Ni5Ga6 (P4/mmm) was studied in r2SCAN, where its average volume per atom equals 12.7 Å^3/atom.
Within r2SCAN, CaFe2Si2 (I4/mmm, tetragonal) is found to have a largest atom-resolved magnetic moment of 2.35 μB, a magnetisation μ0M of 0.00 T, an abs((N_↑ − N_↓)/(N_↑ + N_↓)) at EF of 0.0 % and an energy by which FM order is favored over the best competing order of -7 meV per magnetic atom.
Within r2SCAN, Mn5Co2Ga (Pmn2_1, orthorhombic) is found to have a calculated E_gap of 0.00 eV.
ScZrFe4 (F-43m, cubic) was studied in r2SCAN, where its theoretical density equals 6.76 g/cc, its formation energy ΔEcp relative to the most competing phases equals -11 meV/atom, its cohesion energy equals 4.94 eV per atom and its D(EF) equals 0.34 per eV per atom.
LiLa2HO3 (Immm, orthorhombic) was studied in r2SCAN, where its formation energy per atom equals -2.79 eV per atom.
Within r2SCAN, ScNi2Sn (P63/mmc) is found to have a net spin moment of 0.00 μ_B/atom.
NaSrLuCl6 (R3, rhombohedral) was studied in PBE, where its formation energy per atom equals -2.26 eV per atom.
Experimentally, NbTe2 (C2/m) has a volume of 26.20 Å³/atom (diffraction). Within r2SCAN+rVV10, NbTe2 (R-3m, rhombohedral) is found to have an average volume per atom of 27.3 Å^3/atom.
NiMn(CN)3 (C2/m, monoclinic) was studied in r2SCAN, where its largest atom-resolved magnetic moment equals 3.96 μB, its magnetisation μ0M equals 0.00 T and its energy by which FM order is favored over the best competing order equals -31 meV per magnetic atom.
Within r2SCAN+rVV10, CsSbClF3 (I-42m, tetragonal) is found to have a shear modulus of elasticity of 9 GPa and a Young's modulus (Y) of 24 GPa.
Within HSE06, HeCoF3 (I4/mcm, tetragonal) is found to have an average volume per atom of 11.2 Å^3/atom.
Within r2SCAN, LiMnBi (P4/nmm, tetragonal) is found to have a theoretical density of 6.72 g/cc, a formation energy ΔEcp relative to the most competing phases of -47 meV/atom and a cohesion energy of 2.71 eV per atom.